{"compound": "hexagonal RhCo₃", "space_group": "#194", "method": "r²SCAN", "density of states within about 0.4 eV of the Fermi level [states/eV per atom]": 0.818, "spin polarisation near the Fermi level [%]": -63.43, "largest spin moment on one atom [μB]": 1.999}
{"compound": "monoclinic Sr₂GaGeN", "space_group": "#11", "method": "r²SCAN", "lattice constant a [Å]": 6.922, "lattice constant b [Å]": 4.067, "lattice constant c [Å]": 8.780, "density [g/cm³]": 4.701, "mean distance to the nearest neighbour [Å]": 2.293, "β of the conventional cell [°]": 108.6, "experimental value": "a = 6.885, b = 4.043, c = 8.68 Å (single crystal, 173 K, single-crystal X-ray diffraction, on the paper's own axes)"}
{"compound": "SrTiF5", "space_group": "C2/c", "method": "LMBJ", "largest spin moment on one atom [μB]": 0.918}
{"compound": "(110) cubic IrIn₂ surface", "space_group": "#225", "system": "11.2 Å thick", "method": "r²SCAN", "surface energy [J/m2]": 1.10}
{"compound": "orthorhombic yttrium orthoaluminate", "space_group": "#62", "system": "arsenic dopant on an aluminum site, 1-in-8 replacement", "method": "HSE", "substitution energy [eV]": 7.78}
{"compound": "(0001) rhombohedral Zr₃NO surface", "space_group": "#148", "system": "5.2 Å thick", "method": "GGA-PBEsol", "density of states within about 0.2 eV of the Fermi level [states/eV per atom]": 0.734}
{"compound": "rhombohedral CdInSbSe", "space_group": "#160", "method": "GGA-PBEsol", "lowest optical phonon at the zone centre (negative if imaginary) [cm⁻¹]": 31.93}
{"compound": "(112̄0) trigonal ordered Ga₀.₂₅Al₀.₇₅P₀.₅As₀.₅ surface", "space_group": "#156", "system": "9.8 Å thick", "method": "HSE", "theoretical smallest direct gap [eV]": 2.329}
{"compound": "RhPd5", "space_group": "P4/mmm", "system": "(110) surface, 7.7 Å film", "method": "r²SCAN", "surface energy [J/m2]": 1.88}
{"compound": "monoclinic PtPd₂Ni₅Si₄", "space_group": "#6", "system": "arsenic dopant on a silicon site (next to 5 Ni, 2 Pd and 2 Pt), 1-in-8 replacement", "method": "SOGGA11", "substitution energy [eV]": 0.55}
{"compound": "(101̄0) hexagonal Nb₂Co₃Ge surface", "space_group": "#194", "system": "12.6 Å thick", "method": "GGA-PBEsol", "surface energy [J/m2]": 3.06}
{"compound": "CdC2O4", "space_group": "P21/c", "method": "HSE", "lattice constant a [Å]": 5.926, "lattice constant b [Å]": 5.401, "lattice constant c [Å]": 6.493}
{"compound": "orthorhombic ordered UMo₀.₅W₀.₅B₄", "space_group": "#38", "method": "GGA-PBEsol", "remark": "doubtful", "spin polarisation near the Fermi level [%]": 9.80, "largest spin moment on one atom [μB]": 0.399}
{"compound": "tetragonal Ba₂PdAu₃Zn₄", "space_group": "#115", "system": "mercury dopant on a gold site (4-fold site), 1-in-12 replacement", "method": "r²SCAN", "substitution energy [eV]": 0.70}
{"compound": "triclinic ordered In₀.₅Al₀.₅P₀.₂₅Sb₀.₇₅", "space_group": "#1", "system": "bismuth dopant on an antimony site (site 2 of 3), 1-in-12 replacement", "method": "HISS+SOC", "theoretical widest gap near the Fermi level [eV]": 0.874, "theoretical gap between filled and empty levels [eV]": 0.874}
{"compound": "Y3CoTe", "space_group": "P21/m", "system": "(110) surface, 6.9 Å film", "method": "GGA-PBEsol", "surface energy [J/m2]": 1.21}